Computed values

[GGA-PBE] CoMnSc2 (space group I4/mmm, tetragonal): calculated band gap Eg = 0.00 eV
[r²SCAN+rVV10, harmonic] InCuRb2Cl6 (space group Fm-3m, cubic): r2SCAN frequency of the lowest optical mode at Γ (negative values denote imaginary frequencies) = 7 cm⁻¹, highest Γ-point phonon frequency without LO-TO splitting (r2SCAN) = 289 cm⁻¹, lowest wavenumber of the cell-doubling phonons calculated with r2SCAN (negative if imaginary) = 14 cm⁻¹, largest imaginary phonon frequency (r2SCAN, given as negative, 0 if none) = 0 cm⁻¹, maximum phonon energy ħω_max (r²SCAN) = 304 cm⁻¹, mean phonon wavenumber at the r²SCAN level = 119 cm⁻¹
[vdW-DF-cx] Pb2SnBr6 (space group R-3m): net magnetization = 0.00 μB/atom
[r²SCAN] barium monoferrite (space group P6_322, hexagonal): maximum local magnetic moment = 3.44 μB, saturation magnetization = 0.00 T, energy gain of the FM state over the most stable alternative spin configuration = -498 meV per magnetic atom [observed: BaFe2O4 (Cmc21): ordered moment = 4.58 μB (for Fe)]
[r²SCAN] Co3VSi6 (space group P-4c2, tetragonal): formation energy = -0.25 eV atom⁻¹
[HSE] Bi2BaO6 (space group P-31m, trigonal): calculated minimum direct band gap = 2.65 eV [observed: optical gap = 2.6 eV (diffuse reflectance)]
[r²SCAN] Mn4PbSb3 (space group P-6m2): volume = 22.0 A^3/atom
[GGA-PBE] Pt2La2Sr (space group P4/mbm, tetragonal): net magnetization = 0.00 μB/atom
[r²SCAN] TiSrGeO5 (space group C2/c, monoclinic): volume = 12.8 A^3/atom [observed: TiSrGeO5 (P21/c): volume = 12.75 Å³/atom (diffraction)]
[r²SCAN+rVV10] Ta5S2 (space group I4/mmm, tetragonal): calculated band gap Eg = 0.00 eV
[r²SCAN] half-Heusler CoNbGe: volume = 15.2 A^3/atom
[r²SCAN] RhThGe (space group I4_1md, tetragonal): theoretical density = 10.49 g/cm^3, signed distance to the hull of all other phases (positive above) = 12 meV/atom, E_coh per atom = 6.05 eV atom⁻¹, density of states at the Fermi level = 0.67 per eV per atom
[r²SCANh] MgZn2Be2Se5 (space group C2): calculated minimum direct band gap = 3.69 eV, theoretical density = 4.51 g/cm^3, signed distance to the hull of all other phases (positive above) = 28 meV/atom
[r²SCAN+U] MoPdF6 (space group R-3, rhombohedral): volume = 13.8 A^3/atom
[r²SCAN+rVV10] anti-K2NiF4-type Ba4As2O: volume = 32.5 A^3/atom
[GGA-PBEsol] PdNbP8 (space group P-31c, trigonal): volume = 15.5 A^3/atom
[r²SCAN] Ta2W3N4 (space group P63/mmc): calculated band gap Eg = 0.00 eV
[r²SCAN+D4] C2N4Cl4 (space group P-1, triclinic): formation energy = 0.25 eV atom⁻¹
[r²SCAN+U] Y2CuTiO6 (space group P21/m): theoretical density = 5.08 g/cm^3
[r²SCAN] AlZr2 (space group I4/mmm, tetragonal) (remark: the magnetic order is undecided): net magnetization = 0.15 μB/atom
[r²SCAN] Sn2Au2ZrLi (space group I-42d, tetragonal): formation energy = -0.53 eV atom⁻¹
[r²SCAN] LuZnON (space group P3m1): formation energy = -1.94 eV atom⁻¹
[r²SCAN+U] WAgF8 (space group P2_1, monoclinic): calculated minimum direct band gap = 1.04 eV
[a test of r²SCAN+U's magnetic order (no splitting calculated)] CoMoO5P (space group Imma, orthorhombic): average altermagnetic spin splitting (HSE06) = 0.000 eV